Simulation summary

DFT-LDA predicts that Be2Zn3CdS4Te2 (P1) has a me* of 0.17 m_e.

MACE-MPA-0 (machine-learned potential) predicts that Co5Zr (F-43m) has a longitudinal wave velocity of the polycrystalline aggregate of 5.710 km/s, an isotropic aggregate VS of 2.823 km/s and a Debye temperature ΘD from the average sound velocity of 403.5 K.

When unstrained BP (F-43m) is measured, the volume is 11.68 Å³/atom (diffraction). BLYP gives zinc-blende BP (-2% uniaxial strain along [110]) a mean atomic volume of 11.9 Å³ per atom.

As measured, Co2MnSn (Fm-3m) has a volume of 13.57 Å³/atom (diffraction). DFT-LDA gives Co2MnSn (Fm-3m) a mean atomic volume of 12.5 Å³ per atom.

BEEF-vdW predicts that MoVS2Se2 (P3m1) has a C13 of 2.99 GPa, a C33 of 16.04 GPa, a C44 of 4.01 GPa, a maximum local spin moment of 0.937 μ_B and a Voigt-Reuss-Hill Poisson ratio ν_VRH of 0.235.

SevenNet-0 (machine-learned potential) gives HfMgO6ScY (R3) a Debye temperature ΘD from the average sound velocity of 481.5 K.

GGA-PBEsol predicts that K3LuBrCl5 (P1) (on the lattice of Rb3LuBrCl5) (remark: without LO-TO splitting) has a highest phonon wavenumber at q = 0 (without LO–TO splitting) of 250 cm^-1.

GGA-PBEsol predicts that ordered Cd0.8Zn0.2Se (I-4m2) has a compression modulus of 54 GPa.

DFT-LDA predicts that awaruite (FeNi3) (remark: without LO-TO splitting) has a highest phonon wavenumber at q = 0 (without LO–TO splitting) of 295 cm^-1.

GGA-PBEsol predicts that Se2Ti (Pbcn) (-2.4% biaxial strain in the (001) plane) has a strain energy of 10.37 meV/atom and a mean in-plane stress σ∥ (positive = tensile) of -3.400 GPa.

r²SCAN gives CaCrMnP2 (I-4m2) (-1.5% biaxial strain in the (100) plane) (remark: doubtful) a mean atomic volume of 16.2 Å³ per atom.

EAM (force field) predicts that AgTi3 (Pm-3n) (-2% biaxial strain in the (001) plane) has a strain energy of 10.34 meV/atom and a mean in-plane stress σ∥ (positive = tensile) of -4.691 GPa.

HISS gives MoN (P6_3/mmc) (+2.4% biaxial strain in the (10-10) plane) (remark: without LO-TO splitting) a highest phonon wavenumber at q = 0 (without LO–TO splitting) of 634 cm^-1.

MACE-MPA-0 (machine-learned potential) predicts that Cu2O3Sr (Pmmn) (-1% uniaxial strain along [001]) has a strain energy of 0.403 meV/atom and a uniaxial stress σ (positive in tension) of -0.949 GPa.

GGA-PBEsol gives Lu2Pt2Al (Immm) a compression modulus of 132 GPa.

DFT-LDA predicts that ilmenite-type CaO3Sn (+1% biaxial strain in the (0001) plane) has a strain energy of 2.482 meV/atom and a mean in-plane stress σ∥ (positive = tensile) of 3.012 GPa.